crystal, space group, system, experimental value, functional, remark, result
Ga3V3N8, P-6, -, -, r²SCAN+rVV10, -, ΔHf -0.67 eV atom⁻¹
FeAg12Cd3, Pmm2, -, -, GGA-PBE, -, maximum site-projected spin moment 3.070 Bohr magnetons
rutile SnO2, -, -3% axial strain in the [001] direction, -, SevenNet-0 (machine-learned potential), -, ΔE vs. the undeformed cell 9.061 meV/atom; uniaxial stress σ (positive in tension) -7.708 GPa
Sn3Ge3Pb4, Imm2, -, -, PET-OMat-S (machine-learned potential), -, ΔHf 0.19 eV atom⁻¹
marcasite-type RuAs2, Pnnm, -, volume = 16.61 Å³/atom (diffraction), GGA-PBEsol, -, V/N 16.6 Å3/atom
SnSi2GeO8, P1, -, -, GGA-PBEsol, -, V/N 15.4 Å3/atom
ordered In0.5GaAl0.5O3, Cm, -, -, revPBE+D3(BJ), doubtful, hole eff. mass (directional harmonic avg.) 4.395 mₑ
ZnSe, -, +0.5% biaxial strain parallel to (001), unstrained ZnSe (F-43m): volume = 22.55 Å³/atom (diffraction), Stillinger-Weber (force field), -, V/N 22.9 Å3/atom
Ag2Cu2TeO6, C2/m, -, -, GGA-PBEsol, -, net spin moment 0.00 μB per atom
NiPS3, C2/m, +3% biaxial strain parallel to (001), -, PBE+D3(BJ), -, V/N 18.5 Å3/atom
WTaS3Se, P3m1, -, -, LDA, -, electronic DOS in a window of about ±0.2 eV centered on the Fermi energy 0.436 states/eV per atom
ordered AlSe0.25S0.75, P3m1, keeping the Ga4SeS3 lattice, -, GW (G0W0@PBE), -, calculated band gap 2.03 eV
epsilon-TiH2, I4/mmm, +0.5% biaxial strain in the (110) plane, -, revPBE, -, frequency of the lowest Γ-point optical mode (negative values denote imaginary frequencies) 1071 1/cm
ordered Sc0.6In0.2Al0.2N, R3m, -, -, GGA-PBE, -, ΔHf -1.25 eV atom⁻¹
YScAlN3, Imm2, -, -, r²SCAN, doubtful, average electron effective mass 0.33 mₑ
SiTi, Fm-3m, "under biaxial strain of -1.5% in the (001) plane, other dimensions fixed", -, LDA, -, frequency of the lowest Γ-point optical mode (negative values denote imaginary frequencies) 419.5 1/cm
Cd3STe2, Cm, P = 2 GPa, -, HSE06@PBE, -, calculated band gap 1.03 eV
ordered In0.75Ga0.25Se, -, "two-dimensional structure, in-plane εxx = εyy = +4%", -, GGA-PBEsol, -, average electron effective mass 0.15 mₑ
Gd2CuO4, I4/mmm, "+3% biaxial strain in the (001) plane, other dimensions held", -, GGA-PBE, -, net spin moment 1.99 μB per atom
FeCoF4, Cmmm, -1.6% axial strain in the [010] direction, -, vdW-DF-C09, -, V/N 11.5 Å3/atom
ScSbSeTe2, -, sheet, -, revPBE, doubtful, electron affinity χ 3.35 eV
Y6FeCo3Ni14, R3m, -, -, GGA-PBE, -, V/N 14.4 Å3/atom
ordered Y2Al0.5Ga0.5N3, Cm, keeping the In4AlGaN6 lattice, -, r²SCAN, doubtful, hole eff. mass (directional harmonic avg.) 1.976 mₑ
Cd3PBi, Cmme, P = 2 GPa, -, r²SCAN, doubtful, electronic DOS in a window of about ±0.2 eV centered on the Fermi energy 0.277 states/eV per atom